{"compound": "(211) PtNi4Np surface", "space_group": "F-43m, #216", "method": "DFT (r2SCAN)", "γ_surf [J m-2]": 1.99}
{"compound": "magnesium niobate", "space_group": "Pbcn, #60", "method": "DFT (r2SCAN)", "separation between the self-trapped electron level and the bottom of the conduction band [eV]": 1.59, "EST (electron) [eV]": 0.65, "EST (electron localised on a metal or metalloid) [eV]": 0.65}
{"compound": "Ba15Hf16GeO48", "space_group": "R3m", "method": "DFT-PBEsol", "rigidity modulus [GPa]": 98, "modulus of elasticity [GPa]": 244}
{"compound": "Ru2FeSn", "space_group": "Fm-3m", "method": "DFT (r2SCAN)", "volume [A^3/atom]": 14.8, "observed": "volume = 14.91 Å³/atom (diffraction)"}
{"compound": "FeNiSi", "space_group": "Pnma", "system": "(210) surface", "method": "DFT (r2SCAN)", "WF [eV]": 4.89}
{"compound": "antimony nitride", "space_group": "Cmc21, #36", "system": "spin-paired calculation", "method": "r2SCAN+rVV10", "volume [A^3/atom]": 18.4}
{"compound": "Au3SnP7", "space_group": "P21/m", "method": "r2SCAN+rVV10", "ρ [g/cc]": 7.28, "energy relative to the most stable decomposition products [meV atom⁻¹]": -14, "cohesive energy Ec [eV per atom]": 3.74}
{"compound": "double perovskite TaCrCa2O6", "system": "neutral oxygen vacancy, O-rich conditions", "method": "r2SCAN+U", "formation energy E_f [eV]": 6.36}
{"compound": "(110) Pd3Te2 surface", "space_group": "Cmcm, #63", "method": "DFT (r2SCAN)", "γ_surf [J m-2]": 0.50}
{"compound": "AgS2", "space_group": "Pa-3", "system": "(201) surface", "method": "DFT (r2SCAN)", "γ_surf [J m-2]": 0.42}
{"compound": "ZrTi2Bi", "space_group": "Cmcm", "system": "(010) surface", "method": "DFT (r2SCAN)", "γ_surf [J m-2]": 1.17}
{"compound": "(113) Au4Pd7Dy surface", "space_group": "P4/mmm, #123", "method": "RPBE", "RPBE ΔE_ads(*H) [eV]": -0.61}
{"compound": "silver(II) hexafluoroantimonate", "space_group": "P-1, #2", "method": "hybrid DFT (HSE06)", "theoretical electronic band gap [eV]": 3.06}
{"compound": "chalcopyrite cadmium germanium arsenide", "method": "HSE06+D3", "volume [A^3/atom]": 24.2}
{"compound": "Fe4Mn4CaSr7O24", "space_group": "R3m, #160", "method": "r2SCAN+U", "ΔHf [eV per atom]": -2.37}
{"compound": "(100) PdSc2Ge surface", "space_group": "P21/m, #11", "method": "the study of adsorption in HSE06+D4 (starting from r2SCAN's structures)", "adsorption energy of oxygen from HSE06 with the D4 dispersion correction [eV]": -2.18}